Calculated properties

rock salt FNa (Fm-3m) by DFT-PBE -> computed max. energy gap near EF 6.002 eV, computed ε(lowest unoccupied) − ε(highest occupied) 6.002 eV [experimental value: band gap 11.0 eV]
SbNiO3 (R3), neutral Sb vacancy (site 1 of 2), 40-atom cell by DFT (r2SCAN) -> average outward relaxation of the first-neighbor shell around the defect 0.265 Å, largest displacement of a host atom 0.382 Å
TaW (0 1 0) (Cmme), d_slab = 11.5 Å by r²SCAN+rVV10 -> vacuum work function 5.03 eV
PdPtSi2 (0 1 0) (Pmc2_1), d_slab = 6.0 Å by DFT (r2SCAN) -> average DOS within approximately ±0.2 eV of the Fermi level 0.497 states/eV per atom
ordered Cd0.2Hg0.8S (1 0 0) (Imm2), d_slab = 4.2 Å by DFT (r2SCAN) -> conduction band minimum below the vacuum level 4.19 eV
AlGa5N6 (10-10) (P31m), d_slab = 9.5 Å by HSE06@PBE -> ionization energy 6.80 eV
Zn2SiO4 (Pbam), (010) surface, 9.4 Å film by r²SCAN+D3(BJ) -> conduction band minimum below the vacuum level 3.13 eV
ordered Sc0.5Ga0.5N (11-20) (P3m1), d_slab = 8.5 Å by vdW-DF-C09 (remark: doubtful: it includes the strain energy of another functional's geometry) -> surface energy σ 1.67 J/m²
H2Sr (Fm-3m) by PET-OMAD-S (machine-learned potential) -> volume per atom 16.1 Å³/atom [experimental value: H2Sr (Pnma): volume 14.93 Å³/atom (293 K, diffraction)]
GeO7Sc2Si (Cm) by SevenNet-0+D3(BJ) (machine-learned potential) -> bulk modulus B 140 GPa
ordered In0.5Ga0.5S (R3m), freestanding sheet, 2 ML by DFT-PBEsol (remark: doubtful) -> ionization energy 5.63 eV
L12 LaTl3 (Pm-3m), Cd substituting for Tl, 1 in 24 by PET-MAD-S 1.6 (machine-learned potential) -> ΔE_sub 0.14 eV
ordered CdS0.5Se0.25Te0.25 (Pm) by PET-MAD-S 1.6 (machine-learned potential) -> volume per atom 28.5 Å³/atom
NiRuSi4, (101) surface slab, ≈13-Å-thick layer, film plane {111} in the underlying cubic frame, outermost Si exchanged for Ge by DFT (LDA) -> average DOS within approximately ±0.2 eV of the Fermi level 0.307 states/eV per atom
Li3PSe4 (1 0 0) (I-42m), d_slab = 6.0 Å by hybrid DFT (HSE06) -> ionization energy 5.83 eV
WMoGe2Si2 (C2/m), (110) surface, 12.0 Å film by PET-OMat-S (machine-learned potential) -> surface energy σ 1.69 J/m²